At the SCAN level, dhcp Al in P63/mmc shows a DOS within ~0.2 eV of E_F of 0.389 states/eV per atom and a Fermi-surface average of v_F of 13.20 10⁵ m/s.
According to PBE, an In2AsSb(100) slab in Pmn2_1 (9.1 Å film) has a ⟨d_NN⟩ of 2.716 Å, a film thickness measured between the outermost atomic centers of 7.630 Å and a shortest interatomic contact of 2.659 Å.
According to SevenNet-l3i5 (machine-learned potential), SnPbGeSiO8 in P2 has a B_0 of 178 GPa.
According to optB88-vdW, delafossite AgCrO2 in R-3m (remark: not the ground state) has a theoretical energy band gap of 0.45 eV. When AgCrO2 (R-3m) is measured, the band gap is 1.68 eV.
According to PBE, HfZrSi2 in P21/m has a DOS within ~0.2 eV of E_F of 0.254 states/eV per atom.
According to LDA, an Al2B3P5(010) slab in Cm (5.1 Å film) has an electron affinity of 5.08 eV.
At the r2SCAN level, a Te(001) slab in Pm-3m (6.4 Å film) shows a theoretical energy band gap of 0.00 eV. Experimentally, bulk Te (P3121) has a band gap of 0.33 eV (0 K).
According to GFN1-xTB (tight binding), a neutral vacancy on the sulfur sublattice (site 4 of 8) in Zr2WMoS8 in P3m1 (36-atom cell) (remark: doubtful: it relaxed to a cell whose proportions differ from the given one's by over 8%) has a DOS within ~0.4 eV of E_F of 0.259 states/eV per atom.
At the LDA level, Sb4Se3Te3 in Pm (remark: doubtful: it includes the strain energy of another functional's geometry) shows an E_form of -0.12 eV/atom.
According to PBEsol, a sheet of WMoS2Se2 in Cm (1 layer) has a theoretical energy band gap of 1.74 eV. When WMoS2Se2 (alloy, P63/mmc) is measured, the optical gap is 1.74 eV (nanostructure, UV-Vis absorbance).
At the PBE+D3(BJ) level, Sb4S3Te3 in Cm shows an average volume per atom of 27.3 Å³/atom.
At the HSE06@PBE level, the (110) surface of zinc-blende MgSe in F-43m (8.4 Å film) shows a VBM depth below vacuum of 6.95 eV.